Within r2SCAN+rVV10, tetragonal CaO2 is found to have a mean atomic volume of 12 Å^3/atom.

Within DFT (PBEsol), La2MnAlSe6 (space group P4/mmm) is found to have a mean atomic volume of 23 Å^3/atom.

In experiments on TiC (Fm-3m) at ambient pressure, the volume is 10.13 Å³/atom (diffraction). rock-salt TiC (space group Fm-3m) (pressure: 8 GPa) was studied in DFT (r2SCAN), where its mean atomic volume equals 10 Å^3/atom.

HfWO5 (space group C2/m) (Cm ordering, 71% unlike pairs) was studied in DFT (PBE), where its mean atomic volume equals 14 Å^3/atom.

Within optB88-vdW, Ba2Sc4HfZrO12 (space group Pm) (at 16 GPa) is found to have a mean atomic volume of 12 Å^3/atom.

CaSnO2S (space group P4/mmm) was studied in SevenNet-0 (machine-learned potential), where its mean atomic volume equals 17 Å^3/atom.

Within DFT (r2SCAN), VIrSi2 (space group Pmc21) is found to have a mean atomic volume of 13 Å^3/atom.

FeTaP2Br2 (space group P-6m2) was studied in PBE+D3(BJ), where its mean atomic volume equals 18 Å^3/atom.

Within MACE-MPA-0 (machine-learned potential), Ge3Si (space group P63mc) (-1.6% (0001) biaxial strain) is found to have a mean atomic volume of 22 Å^3/atom.

Within SevenNet-0 (machine-learned potential), In2GaAlSb4 (space group P3m1) (-3.6% (11-20) biaxial strain) is found to have a mean atomic volume of 32 Å^3/atom.

FeCoSi4 (space group R-3m) (pressure: 15 GPa) was studied in optB88-vdW, where its mean atomic volume equals 12 Å^3/atom.

Within r2SCAN+rVV10, PbSiCSn (space group R3m) is found to have a mean atomic volume of 21 Å^3/atom.